{"formula": "hexagonal ordered CuTe0.5Se0.5", "sg": "P-6m2, #187", "xc": "GGA-PBEsol", "average volume per atom [Å3/atom]": 18.0}
{"formula": "CsNaCl2", "sg": "R-3m", "case": "+1.5% biaxial strain in the (0001) plane", "xc": "PET-OMAD-S (machine-learned potential)", "average volume per atom [Å3/atom]": 30.8}
{"formula": "monoclinic ordered TaW0.5Mo1.5C3", "sg": "Cm, #8", "case": "+4.5% uniaxial strain along [001]", "xc": "PET-OMat-S (machine-learned potential)", "average volume per atom [Å3/atom]": 11.0}
{"formula": "ScAlN2", "sg": "P4/mmm", "case": "-1% biaxial strain in the (110) plane", "xc": "PET-OMat-S (machine-learned potential)", "average volume per atom [Å3/atom]": 10.1}
{"formula": "tetragonal RuCoPd2Si8", "sg": "P4mm, #99", "xc": "PET-OMat-S (machine-learned potential)", "average volume per atom [Å3/atom]": 15.1}
{"formula": "cubic Au2AgCu", "sg": "Fm-3m, #225", "xc": "EAM (force field)", "average volume per atom [Å3/atom]": 15.8}
{"formula": "rhombohedral LiInO2", "sg": "R-3m, #166", "case": "-0.75% uniaxial strain along [0001]", "xc": "PET-OMAD-S (machine-learned potential)", "average volume per atom [Å3/atom]": 10.8}
{"formula": "monoclinic HfGeSi2O8", "sg": "C2, #5", "xc": "GGA-PBEsol", "average volume per atom [Å3/atom]": 17.2}
{"formula": "cubic Pt", "sg": "Fm-3m, #225", "case": "at 12 GPa", "xc": "GFN1-xTB (tight binding)", "average volume per atom [Å3/atom]": 16.4, "measured": "Pt (Fm-3m) at ambient pressure: volume = 15.08 Å³/atom (diffraction)"}
{"formula": "cubic Na3SbO4", "sg": "P-43n, #218", "case": "-1% biaxial strain in the (111) plane", "xc": "PET-OMat-S (machine-learned potential)", "average volume per atom [Å3/atom]": 15.6, "measured": "unstrained Na3SbO4 (P2/c): volume = 12.21 Å³/atom (diffraction)"}
{"formula": "monoclinic Nb4TaVC2N4", "sg": "Cm, #8", "xc": "r²SCAN", "average volume per atom [Å3/atom]": 10.7}
{"formula": "trigonal ordered ScIn0.5Ga0.5O3", "sg": "P-3m1, #164", "xc": "GGA-PBEsol", "average volume per atom [Å3/atom]": 12.2}
{"formula": "tetragonal HfSiSe", "sg": "P4/nmm, #129", "xc": "r²SCAN", "average volume per atom [Å3/atom]": 18.1, "measured": "volume = 18.27 Å³/atom (diffraction)"}
{"formula": "monoclinic SnGe2N4", "sg": "Pm, #6", "xc": "GGA-PBE", "average volume per atom [Å3/atom]": 14.0}
{"formula": "rhombohedral ordered In0.5Ga0.5SbN2", "sg": "R3m, #160", "xc": "PET-OMAD-S (machine-learned potential)", "average volume per atom [Å3/atom]": 15.3}
{"formula": "cubic SiO2", "sg": "P2_13, #198", "xc": "GGA-PBEsol", "average volume per atom [Å3/atom]": 15.4, "measured": "volume = 15.29 Å³/atom (diffraction)"}
{"formula": "monoclinic ordered InSe0.5S0.5", "sg": "Pm, #6", "case": "-3% uniaxial strain along [100]", "xc": "PBE+D3(BJ)", "average volume per atom [Å3/atom]": 27.4}
{"formula": "hexagonal HfS2", "sg": "P6_3/mmc, #194", "xc": "rev-vdW-DF2", "average volume per atom [Å3/atom]": 21.9}
{"formula": "orthorhombic NaCoPd2Si2", "sg": "Imm2, #44", "xc": "GGA-PBE", "average volume per atom [Å3/atom]": 15.6}
{"formula": "InBPSb", "sg": "P3m1", "xc": "GGA-PBEsol", "average volume per atom [Å3/atom]": 21.4}
{"formula": "Co2GaAl", "sg": "P4/mmm", "case": "+2% uniaxial strain along [110]", "xc": "GGA-PBEsol", "average volume per atom [Å3/atom]": 11.5}
{"formula": "trigonal ordered Mg0.25Cd0.5Zn0.25S", "sg": "P3m1, #156", "xc": "PET-OMAD-S (machine-learned potential)", "average volume per atom [Å3/atom]": 22.8}
{"formula": "LaBi3", "sg": "Pm-3m", "xc": "WC", "average volume per atom [Å3/atom]": 30.2}
{"formula": "Li2PtH4", "sg": "I4/mmm", "xc": "MACE-MPA-0+D3(BJ) (machine-learned potential)", "average volume per atom [Å3/atom]": 9.2}
{"formula": "tetragonal SO2", "sg": "P4_32_12, #96", "xc": "PET-OMAD-S (machine-learned potential)", "average volume per atom [Å3/atom]": 20.9, "measured": "SO2 (Aea2): volume = 18.45 Å³/atom (143 K, diffraction)"}
{"formula": "CdS", "sg": "P63mc", "case": "+1% biaxial strain in the (10-10) plane", "xc": "GGA-PBE", "average volume per atom [Å3/atom]": 26.4, "measured": "unstrained CdS (F-43m): volume = 24.81 Å³/atom (diffraction)"}
{"formula": "AlF3", "sg": "Pm-3m", "xc": "LDA", "average volume per atom [Å3/atom]": 11.2, "measured": "AlF3 (R-3c): volume = 10.92 Å³/atom (diffraction)"}
{"formula": "tetragonal ScZrRu3Ni3", "sg": "P-4m2, #115", "xc": "PET-OMat-S (machine-learned potential)", "average volume per atom [Å3/atom]": 14.2}
{"formula": "Heusler Co2MnSi", "sg": "Fm-3m, #225", "xc": "r²SCAN", "average volume per atom [Å3/atom]": 10.9, "measured": "volume = 11.09 Å³/atom (diffraction)"}
{"formula": "Ruddlesden-Popper Ba2RuO4", "case": "-1% uniaxial strain along [100]", "xc": "MACE-MPA-0 (machine-learned potential)", "average volume per atom [Å3/atom]": 15.9}
{"formula": "trigonal ordered WS0.5Se1.5", "sg": "P3m1, #156", "xc": "GFN1-xTB (tight binding)", "average volume per atom [Å3/atom]": 18.3}
{"formula": "CrMnB8", "sg": "C2/m", "case": "+1.5% biaxial strain in the (001) plane", "xc": "MACE-MPA-0 (machine-learned potential)", "average volume per atom [Å3/atom]": 7.6}